Computed values

formula & space group & system & functional & remark & result & experiment \\
\hline
orthorhombic Sc3Rh & Pnma, no. 62 & - & DFT (r2SCAN) & - & theoretical band gap 0.00 eV & Sc3Rh (phase not stated): band gap 0 eV (a metal, no gap) \\
tetragonal Ti4FeNi & P4/mmm, no. 123 & - & DFT (PBEsol) & - & density of states within about 0.2 eV of the Fermi level 0.885 states/eV per atom; shear modulus (Hill average) 71.25 GPa; Young's modulus (Hill average) 186.1 GPa; elastic constant C11 282.7 GPa; elastic constant C12 94.89 GPa; elastic constant C13 117.6 GPa & - \\
NaSrBi & - & (10-10) film, with a thickness of about 7 Å, orientation given in the ordered crystal's own axes & EV93 & - & ionization energy 2.81 eV & - \\
Ti2NiAl & P4/mmm & neutral Ni vacancy, 32-atom cell & PBEsol+DMFT & - & largest lasting moment of a d shell in the paramagnet 0.276 μB; largest instantaneous moment of a d shell 1.677 μB & - \\
cubic MgScIrNi (110) surface & F-43m, no. 216 & 6.6 Å thin film & vdW-DF3-opt2 & doubtful: it includes the strain energy of another functional's geometry & surface energy 1.75 J/m² & - \\
orthorhombic cobalt(II) dicyanamide & Pnnm, no. 58 & Fe atom occupying a Co lattice site, 1 out of 4 & DFT (r2SCAN) & doubtful: it includes the strain energy of another functional's geometry & substitution energy 0.77 eV & - \\
trigonal Cd2SnS2Se (11-20) surface & P3m1, no. 156 & 4.0 Å thin film & hybrid DFT (HSE06) & - & ionization energy 6.04 eV & - \\
rhombohedral FeTlO3 & R-3, no. 148 & - & MN15-L & not the ground state & density of states within about 0.4 eV of the Fermi level 0.244 states/eV per atom; spin polarisation near the Fermi level 76.11 %; largest spin moment on one atom 3.242 μB & - \\
Mg4HfZr3Cu3AgIn4 & R3m & - & DFT (PBEsol) & - & energy of mixing from Mg4Hf4Cu3AgIn4 and Mg4Zr4Cu3AgIn4 in the P-43m structure -1.232 meV/atom & - \\
tetragonal Li2SrGeS4 & I-42m, no. 121 & - & DFT (PBEsol) & - & volume 20.4 Å³ per atom & volume 20.73 Å³/atom (293 K, diffraction) \\
Ag8Ge & - & (100) film, about 9 Å thick & MS0 & - & work function 4.25 eV & - \\
Cu2In2TeS3 & C2 & - & PET-OMat-S (machine-learned potential) & - & volume 23.8 Å³ per atom & - \\
cubic ordered Cd0.75Zn0.25Se & P-43m, no. 215 & Li atom occupying a Zn lattice site, 1 out of 4 & PET-OMat-S (machine-learned potential) & - & substitution energy -0.41 eV & - \\
rhombohedral ordered In0.5Ga0.5S0.25Te0.75 & R3m, no. 160 & - & HISS & - & theoretical band gap 0.00 eV & - \\
trigonal chromium selenide bromide & P3m1, no. 156 & sheet, 1L & DFT (LDA) & - & largest spin moment on one atom 2.848 μB; magnetocrystalline anisotropy (positive for an easy axis) -0.004 meV/atom; magnetocrystalline anisotropy per area of the film (positive for an easy axis) -0.020 mJ/m²; orbital moment of the most magnetic element 0.010 μB & - \\
MgCdSeTe & Cc & (010) surface, 4.4 Å film & DFT (r2SCAN) & - & ionization energy 6.12 eV & - \\